Crystal; Symmetry; System; Method; Atomic volume [A^3/atom]; experiment
orthorhombic Pb₄SnS₃Se₂; Imm2; -1% biaxial strain in the (100) plane; SevenNet-l3i5 (machine-learned potential); 27.5; -
rhombohedral AlB₄P₃As₂; R3m; -; r2SCAN; 14.1; -
YScSn2; Pm; -; PBEsol; 24.9; -
tetragonal Zr₄W; I4/m; -; GAM; 21.8; -
orthorhombic SiS (silicon(II) sulfide); Cmc2₁; +2% biaxial strain in the (010) plane; rVV10; 22.8; -
hexagonal TaAu₃; P6̄m2; -; MS2; 17.2; -
tetragonal Ta₃Pd₂; I4/mmm; -; r2SCAN; 16.7; -
n = 3 Ruddlesden–Popper Sr₄Ti₃O₁₀; -; +1% biaxial strain in the (001) plane; AM05; 12.7; -
MgCd2S2Se; I-4m2; +1.6% biaxial strain in the (001) plane; PBEsol; 25.2; -
tetragonal Cs₂ZrBr₅I; I4mm; +0.8% biaxial strain in the (100) plane; PBEsol; 36.9; -
trigonal MgAl₂Si₂; P3̄m1; -; AM05; 18.8; -
monoclinic CaGe₄O₉; C2; +0.5% biaxial strain in the (010) plane; rigid-ion Morse (force field); 12.9; -
CaCdPH; P63mc; -; PBEsol; 18.4; -
GeSi5; I-4m2; -1% uniaxial strain along [110]; PET-OMat-S (machine-learned potential); 20.8; -
wurtzite beryllium monoxide; -; -1% uniaxial strain along [1-100]; r2SCAN; 6.8; unstrained BeO (P63mc): volume = 6.90 Å³/atom (diffraction)
tetragonal AlSb₂O₄Br; P4/mmm; -; vdW-DF; 16.1; -
ReMoS3Te; P3m1; -; optPBE-vdW; 20.2; -
orthorhombic RuZn₃; Pmmm; -; r2SCAN; 13.7; RuZn3 (I4/mmm): volume = 13.80 Å³/atom (293 K, diffraction)
rhombohedral BaPt₂Ni; R3̄m; -; HSE06; 23.1; -
rhombohedral LaPdZn₂; R3m; -; SevenNet-l3i5 (machine-learned potential); 21.2; -
CoPt3; Pm-3m; +1.5% biaxial strain in the (001) plane; HSE06; 14.8; unstrained CoPt3 (Pm-3m): volume = 14.06 Å³/atom (diffraction)
tetragonal CsAuC₂; P4/mmm; -; r2SCAN; 29.8; -
trigonal ordered AlP₀.₅As₀.₃₇₅Sb₀.₁₂₅; P3m1; -; PET-MAD-S 1.6+D3(BJ) (machine-learned potential); 22.1; -
monoclinic HfCdGa₂; C2/m; -; PBEsol; 17.6; -